Computed values

Within PET-MAD-S 1.6 (machine-learned potential), trigonal Ru3RhPt2 [P3m1, #156] is found to have a bulk modulus of 253 GPa.

Within TPSS, the (001) surface of CdTe [Pnma] (15.3 Å film) is found to have a calculated smallest direct gap of 1.330 eV. Measurements on bulk CdTe (β, F-43m) find a band gap of 1.44 eV (300 K).

The (11-20) facet of rhombohedral Cr2AlC (chromium aluminum carbide) [R-3m, #166] (8.4 Å thick layer) was studied in DFT (LDA), where its net moment equals 0.65 μB per atom.

Within M11-L, monoclinic Cd2Si2P3As [C2, #5] is found to have a mean electron mass of 0.36 electron masses.

The (100) facet of β-tungsten diphosphide (4.7 Å thick layer) was studied in HISS (remark: doubtful: it includes the strain energy of another functional's geometry), where its surface energy equals 2.88 J/m².

Within DFT (LDA), the (110) facet of tetragonal W5Ir4Ni [P4/mmm, #123] (7.7 Å thick layer) is found to have a density of states within about 0.2 eV of the Fermi level of 0.882 states/eV per atom.

A neutral Hg vacancy in tetragonal silver mercury iodide (35-atom host supercell) was studied in hybrid DFT (HSE06), where its calculated widest gap near the Fermi level equals 2.020 eV. When Ag2HgI4 (I-4) is measured, the band gap is 2.45 eV (nanostructure, diffuse reflectance).

A N-on-C substitution (next to 6 Ti) in trigonal Ti3TaC2As2 [P3m1, #156] (1 out of 8) was studied in PET-MAD-S 1.6 (machine-learned potential), where its substitution energy equals -1.42 eV.

A Sn-on-Ge substitution in cubic Ti4Co7Ge6 [Im-3m, #229] (1 out of 12) was studied in DFT (r2SCAN), where its density of states within about 0.4 eV of the Fermi level equals 0.748 states/eV per atom.

Within r²SCAN+D3(BJ)-ATM, the (010) facet of monoclinic CaIrO4 [P21/c, #14] (7.7 Å thick layer) is found to have a net moment of 0.17 μB per atom.

Within DFT (r2SCAN), MgYZn [P31m] is found to have a lattice constant a of 7.575 Å and a lattice constant c of 4.088 Å.

tetragonal Rb2PdH2 [I4/mmm, #139] was studied in PET-OMat-S (machine-learned potential), where its energy of formation equals -0.24 eV per atom.

orthorhombic La3PdPt3Ga4 [Imm2, #44] was studied in DFT (PBEsol), where its longitudinal speed of sound in a polycrystal equals 3.653 km/s, its transverse speed of sound in a polycrystal equals 1.565 km/s and its elastic Debye temperature equals 191.8 K.

orthorhombic Sr6TiMnSn2O14 [Amm2, #38] was studied in PET-OMat-S (machine-learned potential), where its highest zone-centre vibration of the computed cell equals 834.0 cm⁻¹.

A Mo-on-Si substitution in trigonal Fe2Si (diiron silicide) [P-3m1, #164] (1 out of 12) was studied in DFT (PBEsol), where its lattice constant a equals 3.901 Å, its lattice constant c equals 4.805 Å, its mean distance from the doped site to its 8 nearest neighbours equals 2.439 Å and its change in volume per atom equals 1.559 %.

A nanosheet of orthorhombic Sn3ZnO4 [Amm2, #38] (number of layers: 1) was studied in HISS, where its mean electron mass equals 1.64 electron masses.